thortveitite-type Cd$_{2}$V$_{2}$O$_{7}$ | HSE06 hybrid DFT | computed energy band gap 3.91 eV
C11b Hf$_{2}$Cu, neutral Cu vacancy defect, 27-atom host supercell, Hf-rich regime | GGA-PBEsol | formation enthalpy 0.74 eV
Ta$_{2}$NbTe$_{6}$ in C2/m, monoclinic | GGA-PBEsol | average volume per atom 25.5 A^3/atom
HfSiO$_{4}$ in P2/c, monoclinic | GGA-PBEsol | average volume per atom 11.1 A^3/atom; vs measured: HfSiO4 (I41/amd): volume 10.73 Å³/atom (diffraction)
FeIrAl2 in Fm-3m, (110) surface, 8.3 Å film | GGA-PBEsol | magnetization M 0.31 μB/atom
Ga2SeS, sheet | GGA-PBE | a-axis lattice constant 3.731 Å | thickness between the outermost atoms 4.751 Å
ordered WS$_{1.5}$Se$_{0.5}$ in P$\bar{3}$m1, trigonal, neutral Se vacancy defect, 36-atom cell, μ$_{i}$ = μ$_{i}$(pure element) | r2SCAN+D3(BJ) | formation enthalpy 2.77 eV
GeSi$_{2}$ in Pm, monoclinic, neutral Ge vacancy defect (site 4 of 4), 24-atom host supercell, Si-rich regime | PET-MAD-S 1.6 (machine-learned potential) | formation enthalpy 3.65 eV
KRbCrF$_{6}$ in F$\bar{4}$3m, cubic | LAK | maximum local spin moment 2.075 μB | ΔE$_{mix}$ vs. Fm$\bar{3}$m Rb$_{2}$CrF$_{6}$ and Fm$\bar{3}$m K$_{2}$CrF$_{6}$ 5.526 meV/atom
SnSiO4 in Cmmm | GGA-PBEsol | enthalpy of formation -2.15 eV per atom
TaSeSI$_{2}$, atomically thin sheet | GGA-PBEsol | E$_{vac}$ − E$_{VBM}$ 4.96 eV
ordered Ge$_{0.5}$Si$_{2.5}$N$_{4}$ in I$\bar{4}$, tetragonal, C replacing N (next to 1 Ge and 2 Si), 1-in-16 replacement | SevenNet-l3i5 (machine-learned potential) | ΔE$_{sub}$ 2.89 eV
MnFeAl$_{2}$Sn$_{2}$ in P$\bar{4}$m2, tetragonal | PET-OMat-S (machine-learned potential) (remark: without LO-TO splitting) | ω$_{max}$(Γ) 303 cm^-1
Au, slab cut parallel to the (110) plane, ≈9-Å-thick layer | rSCAN | work function Φ 5.05 eV
delta′-NbN in P63/mmc, (10-10) surface, 10.3 Å film | AM05 | work function Φ 3.70 eV; vs measured: NbN (phase not stated): work function 3.92 eV
PbCdSSe in R3m, neutral S vacancy, 28-atom cell, from the pure elements | SCAN (remark: doubtful: it includes the strain energy of another functional's geometry) | formation enthalpy 2.68 eV